Calculated properties

| compound | space group | system | method | remark | result | observed |
|---|---|---|---|---|---|---|
| WRuO4 | Cmmm | neutral O vacancy (next to 2 Ru and 1 W), 24-atom cell, from the pure elements | LDA | doubtful: it includes the strain energy of another functional's geometry | energy of formation 5.10 eV | - |
| (100) tetragonal Ba1 Ge2 Pd1 Si1 surface | I4mm, #107 | film thickness 4.5 Å | r²SCAN | - | D(E) averaged from about 0.2 eV below to about 0.2 eV above EF 0.569 states/eV per atom | - |
| tetragonal Ag5 Al3 | P-4m2, #115 | neutral missing silver atom (VAg) (site 3 of 4), 32-atom host supercell, Ag-rich regime | MACE-MPA-0 (machine-learned potential) | - | energy of formation 0.50 eV | - |
| tetragonal Co1 Ge1 Ir1 Ti1 | I-4m2, #119 | neutral titanium antisite on the germanium site (TiGe), cell size N_atoms = 32 | LDA | doubtful: the moment doesn't fit the electron count, so bands are partly filled on this k-mesh | net spin magnetic moment per cell 0.668 Bohr magnetons; maximum spin magnetic moment on a single atom 0.158 Bohr magnetons | - |
| TaZn3 | P63/mmc | (0001) surface, 15.5 Å film | LDA | - | work function Φ 4.56 eV | - |
| SrMgCuF8 | Cm | - | r²SCAN | - | magnetization M 0.09 μ_B/atom | - |
| (110) cubic Li1 Pb1 Rh1 Zr1 surface | F-43m, #216 | film thickness 9.2 Å | HSE06 | - | electron affinity 2.91 eV | - |
| Pd2NiTe2 | Ibam | (110) surface, 10.9 Å film | PBEsol | - | work function Φ 4.60 eV | - |
| orthorhombic Ca2 Ga2 O5 | Ima2, #46 | copper-on-calcium substitution (CuCa), sublattice concentration 1/8 | r2SCAN+D3(BJ) | - | net spin magnetic moment per cell 1 Bohr magnetons; maximum spin magnetic moment on a single atom 0.663 Bohr magnetons | - |
| rhombohedral Au2 Ge1 Sb1 | R-3m, #166 | neutral missing antimony atom (VSb), cell size N_atoms = 28 | HISS | doubtful: the cell's symmetry or starting geometry may have kept it from a lower structure | D(E) averaged from about 0.4 eV below to about 0.4 eV above EF 0.417 states/eV per atom | - |
| tetragonal In1 Ru2 Sn1 | P4/mmm, #123 | neutral ruthenium antisite on the indium site (RuIn), 32-atom simulation cell, with respect to the elemental phases | PBEsol | - | energy of formation 1.83 eV | - |
| (001) monoclinic Ge1 Te2 surface | C2/c, #15 | film thickness 11.5 Å | HSE06 | doubtful: this k-mesh is coarse for a metal | electron affinity 4.66 eV | - |
| (110) tetragonal Pd3 Ta2 surface | I4/mmm, #139 | film thickness 7.9 Å | r2SCAN+SOC | doubtful: it includes the strain energy of another functional's geometry | surface energy 2.33 J/m2 | - |
| SnSTe | R3m | neutral S vacancy (site 2 of 2), 24-atom cell, from the pure elements | PET-OMat-S (machine-learned potential) | - | energy of formation 0.80 eV | - |
| HgP2 | Cm | (11-20) surface, 8.3 Å film | r²SCAN | doubtful | work function Φ 4.79 eV | - |
| (100) orthorhombic Nb1 O8 Ti2 V1 surface | Imm2, #44 | film thickness 9.8 Å | MS-B86bl | - | theoretical bandgap energy 0.00 eV | - |
| YIrO5 | C2/c | - | PBEsol | - | D(E) averaged from about 0.4 eV below to about 0.4 eV above EF 0.635 states/eV per atom | - |
| orthorhombic As3 Cs1 Mg2 Zn2 | Pmmm, #47 | gold-on-zinc substitution (AuZn), sublattice concentration 1/8 | HSE06 | doubtful: it includes the strain energy of another functional's geometry | energy of substitution 1.04 eV | - |
| (001) orthorhombic Mn6 Mo1 Ti5 surface | Immm, #71 | film thickness 18.7 Å | PBEsol | - | D(E) averaged from about 0.2 eV below to about 0.2 eV above EF 1.001 states/eV per atom; spin polarization around the Fermi energy -7.33 %; maximum spin magnetic moment on a single atom 1.653 Bohr magnetons | - |
| Ag2CuAlSe4 | I-4 | neutral O interstitial, 32-atom cell | r2SCAN+D3(BJ)-ATM | - | D(E) averaged from about 0.4 eV below to about 0.4 eV above EF 0.617 states/eV per atom | - |
| (11-20) rhombohedral C2 Ta2 V1 surface | R-3m, #166 | film thickness 6.1 Å | r²SCAN | - | average nearest-neighbor distance 2.039 Å; distance between the top and bottom atomic planes of the slab 4.635 Å; minimum atomic pair distance r_min 1.989 Å | - |
| K2PtC6N6 | P-31m | - | HSE06 | - | lattice parameter a 7.455 Å; c-axis length 6.762 Å | a = 7.393, c = 6.661 Å (296 K, diffraction) |
| (100) tetragonal Mg1 Se5 Zn4 surface | I-4, #82 | film thickness 18.0 Å | HSE06 | - | electron affinity 4.30 eV | - |
| K2PdNiH6 | P-3m1 | (11-20) surface, 5.6 Å film | GAM | - | VBM depth below vacuum 2.15 eV | - |